Crystal & Symmetry & Theory & Remark & Result & measured \\
\hline
Se & P4$_{2}$/mnm, No. 136 & r2SCAN+D3(BJ) & doubtful & lattice constant c 3.222 Å & - \\
IrAu$_{3}$ & I4/mmm, No. 139 & WC & - & density of states within about 0.2 eV of the Fermi level 1.117 states/eV per atom; mean Fermi velocity 2.614 10⁵ m/s & - \\
RbKCl$_{2}$ & Fm$\bar{3}$m, No. 225 & LDA & - & mean electron effective mass 0.35 electron masses & - \\
CuAlF$_{4}$ & I$\bar{4}$, No. 82 & PBEsol & - & mean electron effective mass 0.72 electron masses & - \\
CaIrMnSi$_{2}$ & I$\bar{4}$m2, No. 119 & optB88-vdW & - & formation energy -0.68 eV per atom & - \\
MgI$_{2}$ & R$\bar{3}$m, No. 166 & r2SCAN+D4+SOC & - & volume 35.1 Å³ per atom & MgI2 (P-3m1): volume 34.18 Å³/atom (150 K, diffraction) \\
Ba2CdSe2F2 & P-4m2 & mTASK & - & hole mass (harmonic mean over directions) 1.101 m_e & - \\
LiFeI$_{4}$ & I$\bar{4}$, No. 82 & HSE06 & not the ground state & computed band gap 2.34 eV & - \\